Task: estimate the DFT (LDA) result for Ca₂BiTaO₆ [I4/m, no. 87] (at 8 GPa).
Answer: reciprocal of the direction-averaged inverse hole effective mass 0.451 m0

Task: estimate the DFT (LDA) result for Y2GeSiO7 [Cm] (+3% uniaxial strain along [001], other dimensions held) (remark: doubtful).
Answer: reciprocal of the direction-averaged inverse hole effective mass 3.348 m0

Q: What does PBE+D3(BJ) give for TiWS3Se [P3m1]?
A: The V/N is 18.4 Å3/atom.

Task: estimate the DFT-PBEsol result for Li₂MnF₆ [P3̄1m, no. 162].
Answer: largest on-site spin moment 2.370 μB and ΔE (vs. P3̄m1 phase) -8.71 meV atom⁻¹

Q: What does DFT-r2SCAN give for Ni₃Si [Fm3̄m, no. 225] (remark: doubtful: it includes the strain energy of another functional's geometry)?
A: The ΔEf is -0.34 eV atom⁻¹.
As measured, Ni3Si (Pm-3m) has a formation enthalpy of -149 kJ/mol, or -0.386 eV/atom (298 K).

Task: estimate the DFT-PBEsol result for TiCoNiSi₆ [P3m1, no. 156] (-1% uniaxial strain along [1-100]) (remark: doubtful: the average over energy may be far from the value at the Fermi level itself, and can even change the other way).
Answer: density of electronic states g(E) within roughly 0.2 eV on either side of the Fermi level 0.251 states/eV per atom

Q: What does DFT-PBE give for Hf₂TcFe₃ [P6₃/mmc, no. 194]?
A: The largest on-site spin moment is 1.660 μB.

Task: estimate the DFT-r2SCAN result for Na₉Ga₄ [Cmcm, no. 63].
Answer: V/N 25.8 Å3/atom

Task: estimate the rVV10 result for SnZnSSe [Pmc2₁, no. 26].
Answer: density 4.456 g/cc, average distance from each atom to its closest neighbor 2.429 Å, a 4.013 Å, b lattice parameter 4.608 Å, lattice constant c 11.89 Å and mean distance d_avg of the 3 nearest atoms from the Zn site 2.354 Å

Task: estimate the DFT-PBE result for LaAlS3 [R3m] (at 4.5 GPa).
Answer: a 6.492 Å, lattice constant c 8.134 Å, density 4.397 g/cc, average distance from each atom to its closest neighbor 2.428 Å and mean distance d_avg of the 6 nearest atoms from the Al site 2.316 Å

Task: estimate the DFT-PBE result for delta-TiN.
Answer: density of electronic states g(E) within roughly 0.2 eV on either side of the Fermi level 0.424 states/eV per atom, Fermi-surface average of vF 7.038 10⁵ m/s, G_VRH 186.8 GPa, Young's modulus (Voigt–Reuss–Hill average) 458.0 GPa, C11 579.7 GPa and C12 128.2 GPa
As measured, it has a shear modulus of 176.2 GPa, a Young's modulus of 440 GPa, a C11 of 625 GPa (cubic) and a C12 of 171 GPa (cubic).

Q: What does DFT (LDA) give for TiSi₂O₆ [C222, no. 21] (+2.4% biaxial strain in the (100) plane)?
A: The maximum distance from O to its first-shell neighbors is 1.804 Å and the (100) out-of-plane strain is -2.523 %.

Task: estimate the DFT-PBE result for Hg4MgSeTe4 [I-4] (+1.5% uniaxial strain along [110]).
Answer: lattice constant c 6.488 Å, density 6.693 g/cc, average distance from each atom to its closest neighbor 2.779 Å, distance from magnesium to the closest atom in its first coordination shell 2.816 Å, maximum distance from Mg to its first-shell neighbors 2.821 Å and mean lateral strain ε_lat -0.555 %

Q: What does DFT-PBEsol give for WMoC [P3m1] (-4.5% uniaxial strain along [1-100])?
A: The mean lateral strain ε_lat is 1.245 %.

Task: estimate the DFT-r2SCAN result for calcite-type GaBO₃ [R3̄c, no. 167] (+3% biaxial strain in the (10-10) plane).
Answer: lattice constant c 14.62 Å, density 4.778 g/cc, average distance from each atom to its closest neighbor 1.502 Å, distance from gallium to the closest atom in its first coordination shell 1.984 Å, maximum distance from Ga to its first-shell neighbors 2.077 Å and (101̄0) out-of-plane strain -1.717 %
When unstrained GaBO3 (R-3c) is measured, a = 4.566, c = 14.176 Å (single crystal, 100 K, single-crystal X-ray diffraction).

Task: estimate the DFT-PBEsol result for NaCu₂ [Fd3̄m, no. 227].
Answer: density of electronic states g(E) within roughly 0.2 eV on either side of the Fermi level 0.275 states/eV per atom, G_VRH 38.16 GPa, Young's modulus (Voigt–Reuss–Hill average) 97.11 GPa, C11 115.4 GPa, C12 48.99 GPa and C44 41.89 GPa